DFT results

tetragonal LaBiAl₂O₆ in P4/nbm | PBE+D3(BJ) (remark: doubtful: it includes the strain energy of another functional's geometry) | relative energy vs. I4̄2m ordering: 2.205 meV atom⁻¹
cubic boron nitride (BN) in F4̄3m, at 3 GPa | PBE | static relative permittivity: 6.9 [expt.: BN (cubic, F-43m) at ambient pressure: static permittivity = 7.1 (300 K, IR reflectivity)]
BiTeCl in P63mc, +2% biaxial strain in the (0001) plane, other dimensions held | GW (G0W0 from LDA) | computed direct band gap: 1.673 eV [expt.: BiTeCl (P63mc): band gap = 0.77 eV (an absorption edge that doping may raise slightly, at 5 K, by infrared transmission, on thin flakes)]
rhombohedral MoAl₅ in R3̄c | PBE | DOS near EF (about ±0.4 eV): 0.249 states/eV per atom
rhombohedral manganese orthotellurate (Mn₃TeO₆) in R3̄ | PBE+U | lattice parameter a: 8.984 Å | unit cell dimension c: 10.85 Å [expt.: a = 8.868, c = 10.673 Å (trigonal corundum-related, Mg3TeO6 type, 300 K, powder diffraction)]
In2Hf2O7 in C2/m, on the lattice of In2Ge2O7 | HSE06@PBE | computed direct band gap: 3.830 eV
cubic silver oxide in Pn3̄m | MACE-MPA-0 (machine-learned potential) (remark: without LO-TO splitting) | highest phonon wavenumber at q = 0 (without LO–TO splitting): 479 cm-1 [expt.: highest zone-centre phonon = 540 cm⁻¹ (powder, 300 K, far-infrared absorption)]
monoclinic Fe₂CoNiB₂ in Cm | PBEsol | total magnetic moment per atom: 0.83 Bohr magnetons per atom
tetragonal MnTa₂Fe in P4/mmm | SevenNet-l3i5 (machine-learned potential) | K0: 222 GPa
rhombohedral ordered Sn₀.₂Ge₀.₁Si₀.₇ in R3m, +1.5% (0001) biaxial strain | PET-OMAD-S (machine-learned potential) | average volume per atom: 23.4 Å^3/atom
monoclinic H₂PbCr₂As₂O₁₀ in C2/m | LDA | conduction-band effective mass: 0.87 m0
rhombohedral ordered LiTa₀.₅Nb₀.₅O₃ in R3̄, +2.4% (0001) biaxial strain | PBEsol | computed direct band gap: 2.894 eV
MgZnSn2O6 in R3 | SevenNet-l3i5 (machine-learned potential) | lowest zone-centre optic mode frequency (negative when imaginary): 115.8 cm-1
L10 MnPd in P4/mmm | PBE | total magnetic moment per atom: 0.00 Bohr magnetons per atom
tetragonal Pb₂GaSbO₆ in P4/mmm, +1.5% strain applied along the [110] axis | HSE06@PBE | computed energy band gap: 1.80 eV
CoIr3 in Pmmm | PBEsol | mass per unit volume: 19.96 g/cm³ | average nearest-neighbour interatomic distance: 2.603 Å | lattice parameter a: 2.677 Å | cell length b: 3.723 Å | unit cell dimension c: 5.305 Å | average distance from the Ir site to its 12 nearest neighbors: 2.659 Å